Computed values

zirconium tantalum niobium telluride ZrTaNbTe6 (P312, no. 149) | r2SCAN+D4 | net magnetic moment μ 0.0 μB per atom
intermetallic Gd3FeAl5 (C2/m, no. 12) | r2SCAN | net magnetic moment μ 2.3 μB per atom
RbSbAsF7 (P1, no. 1) | r2SCAN+D3 | net magnetic moment μ 0.0 μB per atom
Hg2ReO4(OH) (P-1, no. 2) | r2SCAN | net magnetic moment μ 0.0 μB per atom
Ag2ZnFeO4 (P2/m) | r2SCAN | net magnetic moment μ 0.2 μB per atom
lithium beryllium chloride Li2BeCl4 (I-4, no. 82) | PBE | net magnetic moment μ 0.0 μB per atom
AcSiI (P-3m1, no. 164) | optB86b-vdW | net magnetic moment μ 0.0 μB per atom
double perovskite La2CoMnO6 (P2_1/c, no. 14) | r2SCAN+U | net magnetic moment μ 0.6 μB per atom [experiment: saturation moment per atom 0.568 μB (powder, 5 K, vibrating-sample magnetometry at 5 T)]